First-principles data

Compound  Symmetry  Case  measured  Functional  Remark  top zone-centre optical mode [cm^-1]
GaP (gallium phosphide)  -  -  highest zone-centre phonon = 366 cm⁻¹ (300 K, infrared reflectivity)  r²SCAN  without LO-TO splitting  362
Pb3Sn2S4Se  R3m  +0.8% biaxial strain in the (0001) plane  -  r²SCAN  without LO-TO splitting  231
SrNiTeO₆  P312  +1.2% biaxial strain parallel to (0001)  -  PBEsol  without LO-TO splitting  668
CdHg3STe3  Amm2  -  -  PBEsol  without LO-TO splitting  220
Sn₂GeSe₃  P3m1  +1.6% biaxial strain parallel to (112̄0)  -  r²SCAN  without LO-TO splitting  186
Nb₂CSb  R3̄m  -  -  PBEsol  without LO-TO splitting  651
InAl₂Se₃ (indium aluminum selenide)  C2/m  with the lattice vectors of InAl₂Te₃  -  HSE06+D3(BJ)  without LO-TO splitting  392
Ti₂N (titanium nitride)  P3̄m1  +3.6% shear deformation between [112̄0] and [11̄00]  -  HSE03  without LO-TO splitting  619